First-principles data

When C16H11ClO (P1) is calculated with r2SCAN+D3(BJ), the lattice parameter a is 3.823 Å, the lattice parameter b is 6.426 Å, the lattice constant c is 12.09 Å, the density is 1.472 g/cm^3 and the average nearest-neighbor distance ⟨d_NN⟩ is 1.168 Å. When it is measured, a = 3.865, b = 6.523, c = 12.17 Å (single crystal, 100 K, single-crystal X-ray diffraction, on the paper's own axes).

When rhombohedral BiFeO3 (+2% biaxial strain in the (11-20) plane) is calculated with HSE, the lattice parameter a is 5.646 Å, the lattice constant c is 14.26 Å, the density is 8.046 g/cm^3, the average nearest-neighbor distance ⟨d_NN⟩ is 1.994 Å, the min. Bi–1NN distance is 2.197 Å and the distance from Bi to its farthest first-shell neighbor is 2.649 Å. Experimentally, unstrained BiFeO3 (rhombohedral R3c) has a density of 8.33 g/cm³ (powder, X-ray density, XRD Rietveld). Experimentally, unstrained BiFeO3 (R3c) has a = 5.564, c = 13.835 Å (296 K, diffraction).

We ran r2SCAN+D3(BJ) on trigonal cadmium aluminum tin oxide (CdAl2SnO6) (P-3m1, no. 164) (+1% biaxial strain in the (0001) plane) and found that its lattice parameter a is 3.187 Å, its lattice constant c is 12.99 Å, its density is 5.537 g/cm^3, its average nearest-neighbor distance ⟨d_NN⟩ is 1.910 Å, its min. Al–1NN distance is 1.696 Å and its distance from Al to its farthest first-shell neighbor is 1.897 Å.

When trigonal Ga5AlB2N8 (P3m1, no. 156) (at 12 GPa) is calculated with HSE, the lattice parameter a is 2.983 Å, the lattice constant c is 19.55 Å, the density is 5.615 g/cm^3, the average nearest-neighbor distance ⟨d_NN⟩ is 1.760 Å, the min. B–1NN distance is 1.488 Å and the distance from B to its farthest first-shell neighbor is 1.496 Å.

We ran r2SCAN+D3(BJ) on C4Cl3CoO4Si (R3) and found that its lattice parameter a is 9.807 Å, its lattice constant c is 8.797 Å, its density is 2.076 g/cm^3 and its average nearest-neighbor distance ⟨d_NN⟩ is 1.469 Å.

When trigonal Cd3ZnS3Te (P3m1, no. 156) (at 4 GPa) is calculated with HSE, the lattice parameter a is 4.087 Å, the lattice constant c is 13.62 Å, the density is 5.279 g/cm^3, the average nearest-neighbor distance ⟨d_NN⟩ is 2.466 Å, the min. Cd–1NN distance is 2.478 Å and the distance from Cd to its farthest first-shell neighbor is 2.751 Å.

We ran r²SCAN on Sc3TaCo4 (P4/mmm) (+2% biaxial strain in the (001) plane) and found that its lattice parameter a is 3.135 Å, its lattice constant c is 12.30 Å, its density is 7.576 g/cm^3, its average nearest-neighbor distance ⟨d_NN⟩ is 2.653 Å, its min. Ta–1NN distance is 2.596 Å and its distance from Ta to its farthest first-shell neighbor is 2.596 Å.

When trigonal magnesium cadmium zinc sulfide (MgCd4Zn3S8) (P3m1, no. 156) is calculated with r²SCAN, the lattice parameter a is 3.997 Å, the lattice constant c is 26.39 Å, the density is 4.215 g/cm^3, the average nearest-neighbor distance ⟨d_NN⟩ is 2.418 Å, the min. Mg–1NN distance is 2.436 Å and the distance from Mg to its farthest first-shell neighbor is 2.444 Å.

When 4Hc-TaSe2 is calculated with rev-vdW-DF2, the lattice parameter a is 3.449 Å, the lattice constant c is 25.56 Å, the density is 8.548 g/cm^3 and the average nearest-neighbor distance ⟨d_NN⟩ is 2.606 Å. Measurements on it find a = 3.436, c = 25.532 Å (4H(c)). Measurements on TaSe2 (α) find a density of 8.6 g/cm³.

We ran r²SCAN on rhombohedral Ga6AlAs6Sb (R3m, no. 160) and found that its lattice parameter a is 4.059 Å, its lattice constant c is 69.60 Å, its density is 5.101 g/cm^3 and its average nearest-neighbor distance ⟨d_NN⟩ is 2.465 Å.

We ran r²SCAN on orthorhombic CuGe2P3 (Imm2, no. 44) and found that its lattice parameter a is 3.784 Å, its lattice parameter b is 11.31 Å, its lattice constant c is 5.366 Å, its density is 4.365 g/cm^3 and its average nearest-neighbor distance ⟨d_NN⟩ is 2.270 Å. Experimentally, CuGe2P3 (phase not stated) has a density of 4.318 g/cm³.

When tetragonal CaZnSiGeN4 (I-4, no. 82) is calculated with HSE, the lattice parameter a is 4.863 Å, the lattice constant c is 8.042 Å, the density is 4.579 g/cm^3, the average nearest-neighbor distance ⟨d_NN⟩ is 1.886 Å, the min. Zn–1NN distance is 2.157 Å and the distance from Zn to its farthest first-shell neighbor is 2.157 Å.

We ran GGA-PBEsol on orthorhombic Ni-Ag-Cu-Sn compound NiAg2CuSn2 (Immm, no. 71) and found that its lattice parameter a is 3.955 Å, its lattice parameter b is 4.180 Å, its lattice constant c is 12.62 Å, its density is 9.161 g/cm^3 and its average nearest-neighbor distance ⟨d_NN⟩ is 2.647 Å.

When La4Pd3Rh (P-1) (+2% biaxial strain in the (001) plane) is calculated with r²SCAN, the lattice parameter a is 7.607 Å, the lattice parameter b is 7.623 Å, the lattice constant c is 7.827 Å, the density is 7.957 g/cm^3, the average nearest-neighbor distance ⟨d_NN⟩ is 2.992 Å and the min. La–1NN distance is 2.954 Å.

We ran r²SCAN on rhombohedral Mg-Hf-Pt-Zn compound MgHf2Pt4Zn (R-3m, no. 166) and found that its lattice parameter a is 4.552 Å, its lattice constant c is 22.26 Å, its density is 15.30 g/cm^3 and its average nearest-neighbor distance ⟨d_NN⟩ is 2.770 Å.

We ran r²SCAN on Ge4SiC (P3m1) (at 10 GPa) and found that its lattice parameter a is 3.588 Å, its lattice constant c is 9.063 Å, its density is 5.432 g/cm^3, its average nearest-neighbor distance ⟨d_NN⟩ is 2.158 Å, its min. Si–1NN distance is 2.127 Å and its distance from Si to its farthest first-shell neighbor is 2.311 Å.

When monoclinic molybdenum tin selenide (Mo2SnSe6) (Cm, no. 8) (-2.4% biaxial strain in the (001) plane) is calculated with r2SCAN+D3(BJ), the lattice parameter a is 12.64 Å, the lattice parameter b is 3.339 Å, the lattice constant c is 10.34 Å, the density is 6.704 g/cm^3, the average nearest-neighbor distance ⟨d_NN⟩ is 2.556 Å and the min. Mo–1NN distance is 2.497 Å.

We ran HSE on SnB2VO6 (R-3) (-2.4% uniaxial strain along [0001]) and found that its lattice parameter a is 4.891 Å, its lattice constant c is 15.62 Å, its density is 4.420 g/cm^3, its average nearest-neighbor distance ⟨d_NN⟩ is 1.542 Å, its min. V–1NN distance is 1.921 Å and its distance from V to its farthest first-shell neighbor is 1.921 Å.

When LaSiO (R-3m) is calculated with GGA-PBEsol, the lattice parameter a is 3.938 Å, the lattice constant c is 26.32 Å, the density is 5.157 g/cm^3 and the average nearest-neighbor distance ⟨d_NN⟩ is 2.393 Å.

When monoclinic yttrium zinc tin oxide (Y2ZnSnO6) (C2/m, no. 12) (at 7.5 GPa) is calculated with r²SCAN, the lattice parameter a is 9.615 Å, the lattice parameter b is 5.441 Å, the lattice constant c is 5.436 Å, the density is 6.416 g/cm^3, the average nearest-neighbor distance ⟨d_NN⟩ is 2.051 Å and the min. Y–1NN distance is 2.177 Å.

When rhombohedral yttrium carbide (Y5C) (R-3m, no. 166) (-1.2% uniaxial strain along [1-100]) is calculated with r²SCAN, the lattice parameter a is 3.575 Å, the lattice constant c is 45.48 Å, the density is 4.481 g/cm^3, the average nearest-neighbor distance ⟨d_NN⟩ is 3.018 Å, the min. C–1NN distance is 2.462 Å and the distance from C to its farthest first-shell neighbor is 2.480 Å.

We ran r²SCAN on tetragonal rubidium gallium hafnium oxide (RbGaHf2O6) (P4/mmm, no. 123) and found that its lattice parameter a is 5.970 Å, its lattice constant c is 4.044 Å, its density is 7.007 g/cm^3, its average nearest-neighbor distance ⟨d_NN⟩ is 2.063 Å, its min. Ga–1NN distance is 1.912 Å and its distance from Ga to its farthest first-shell neighbor is 1.912 Å.

When triclinic C7H9NO2S (P1, no. 1) (at 2 GPa) is calculated with HSE06+D3, the lattice parameter a is 4.841 Å, the lattice parameter b is 8.000 Å, the lattice constant c is 9.487 Å, the density is 1.649 g/cm^3, the average nearest-neighbor distance ⟨d_NN⟩ is 1.155 Å and the min. O–1NN distance is 1.425 Å. When C7H9NO2S (P1) is measured, a = 5.156, b = 8.325, c = 9.858 Å (single crystal, 295 K, single-crystal X-ray diffraction, on the paper's own axes).

We ran r²SCAN on monoclinic strontium calcium nitride (SrCaN4) (C2, no. 5) (at 4 GPa) and found that its lattice parameter a is 6.339 Å, its lattice parameter b is 3.970 Å, its lattice constant c is 6.562 Å, its density is 3.810 g/cm^3, its average nearest-neighbor distance ⟨d_NN⟩ is 1.607 Å and its min. N–1NN distance is 1.234 Å.

We ran GGA-PBE on orthorhombic dysprosium manganese sulfide (Dy2MnS5) (Pbam, no. 55) and found that its lattice parameter a is 7.778 Å, its lattice parameter b is 10.59 Å and its lattice constant c is 3.720 Å.

We ran r²SCAN on cubic Ba-Sr-Ag-Bi compound BaSrAgBi (F-43m, no. 216) (+2% biaxial strain in the (111) plane) and found that its lattice parameter a is 8.305 Å, its density is 6.287 g/cm^3, its average nearest-neighbor distance ⟨d_NN⟩ is 3.499 Å, its min. Sr–1NN distance is 3.475 Å, its distance from Sr to its farthest first-shell neighbor is 3.636 Å and its strain along the (111) plane normal is -1.403 %.

We ran GGA-PBEsol on orthorhombic Rh-Ni compound Rh2Ni3 (Immm, no. 71) (-1.5% biaxial strain in the (001) plane) and found that its lattice parameter a is 2.562 Å, its lattice parameter b is 3.458 Å, its lattice constant c is 13.02 Å, its density is 11.00 g/cm^3, its average nearest-neighbor distance ⟨d_NN⟩ is 2.506 Å and its min. Ni–1NN distance is 2.479 Å.

When orthorhombic NiSi2P3 (Imm2, no. 44) (-1.5% uniaxial strain along [001]) is calculated with r²SCAN, the lattice parameter a is 3.523 Å, the lattice parameter b is 11.12 Å, the lattice constant c is 5.206 Å, the density is 3.383 g/cm^3, the average nearest-neighbor distance ⟨d_NN⟩ is 2.201 Å and the min. Si–1NN distance is 2.240 Å. Experiment gives NiSi2P3 (Imm2) a = 3.505, b = 11.071, c = 5.307 Å (X-ray diffraction, on the paper's own axes).

When monoclinic gold chloride (AuCl3) (P2_1/c, no. 14) is calculated with r2SCAN+D3(BJ), the lattice parameter a is 6.475 Å, the lattice parameter b is 10.93 Å, the lattice constant c is 6.369 Å, the density is 4.857 g/cm^3, the average nearest-neighbor distance ⟨d_NN⟩ is 2.283 Å and the lattice angle β of the conventional cell is 113.0 degrees. In the lab, AuCl3 (P21/c) shows a = 6.57, b = 11.04, c = 6.44 Å (X-ray cell quoted from Acta Cryst. 11, on the paper's own axes) and a density of 4.7 g/cm³.

We ran r²SCAN on rhombohedral CuCN2 (R-3m, no. 166) (-4.5% uniaxial strain along [0001]) and found that its lattice parameter a is 3.231 Å, its lattice constant c is 13.33 Å, its density is 4.280 g/cm^3, its average nearest-neighbor distance ⟨d_NN⟩ is 1.449 Å, its min. N–1NN distance is 1.228 Å and its distance from N to its farthest first-shell neighbor is 1.228 Å.

We ran r²SCAN on Pb3CdSe4 (P4/mmm) (-3% uniaxial strain along [110]) and found that its lattice parameter a is 4.258 Å, its lattice constant c is 12.09 Å, its density is 7.958 g/cm^3, its average nearest-neighbor distance ⟨d_NN⟩ is 2.905 Å, its min. Cd–1NN distance is 2.835 Å and its distance from Cd to its farthest first-shell neighbor is 3.061 Å.

When hexagonal U-Co-Al compound UCoAl4 (P-62m, no. 189) (+3% uniaxial strain along [0001]) is calculated with GGA-PBEsol, the lattice parameter a is 8.971 Å, the lattice constant c is 4.182 Å, the density is 6.921 g/cm^3, the average nearest-neighbor distance ⟨d_NN⟩ is 2.554 Å, the min. Co–1NN distance is 2.321 Å and the distance from Co to its farthest first-shell neighbor is 2.718 Å. In experiments on unstrained UCoAl4 (P-62m), a = 9.161, c = 4.114 Å (293 K, diffraction).